In2GeSiO7 (Cm, no. 8), uniaxial strain ∥ [100]: +0.75% | DFT (PBEsol) | calculated minimum direct band gap: 2.437 eV
Cd2SeSO8 (Amm2, no. 38), under biaxial strain of +0.8% in the (001) plane | HSE06@PBE | calculated minimum direct band gap: 4.057 eV
GaAlSeS (P3m1, no. 156), under biaxial strain of +1.2% in the (0001) plane | DFT (PBEsol) | calculated minimum direct band gap: 1.314 eV
NiAs-type baria (P63/mmc, no. 194), uniaxial strain ∥ [1-100]: -2.4% | HSE06@PBE | calculated minimum direct band gap: 3.948 eV; vs experimental value: unstrained BaO (NaCl type, Fm-3m): smallest direct gap = 3.98 eV (single crystal, 2 K, direct gap at X point)
K3LaI6 (Fm-3m, no. 225), using the K3LaBr6 cell parameters | DFT (r2SCAN) | calculated minimum direct band gap: 3.792 eV
K2Na2H4SeS3 (Cm, no. 8) | LAK | calculated minimum direct band gap: 3.610 eV
Cs2ClBr (P4mm) | DFT (r2SCAN) | calculated minimum direct band gap: 5.034 eV
Cd2STe (R3m, no. 160) | RPBE | calculated minimum direct band gap: 0.156 eV
GaAlAsSb (P3m1), +0.8% uniaxial strain along [0001] | HSE06@PBE | calculated minimum direct band gap: 0.723 eV
SnSi2O6 (C222, no. 21), using the GeSi2O6 cell parameters | HSE06@PBE | calculated minimum direct band gap: 5.141 eV
zinc-blende SnC (F-43m), at 4 GPa | hybrid DFT (HSE06) | calculated minimum direct band gap: 1.652 eV
mercury monoxide (P3221, no. 154) | HSE06@PBE | calculated minimum direct band gap: 2.357 eV
ditantalum pentoxide (Pmm2, no. 25) | HSE06@PBE | calculated minimum direct band gap: 4.469 eV; vs experimental value: Ta2O5 (Amm2): band gap = 4.0 eV (powder, diffuse reflectance)
AgInClBr (Amm2, no. 38), uniaxial strain ∥ [100]: -1% | LAK | calculated minimum direct band gap: 2.302 eV
CsRbSn2I6 (P4/mmm, no. 123) | DFT (LDA) | calculated minimum direct band gap: 0.446 eV; vs experimental value: Cs0.5Rb0.5SnI3 (alloy, Pnma): band gap = 1.5 eV (film, photoluminescence peak)
SrPbTi2O6 (Pmm2, no. 25), using the BaPbTi2O6 cell parameters | AM05+U | calculated minimum direct band gap: 2.392 eV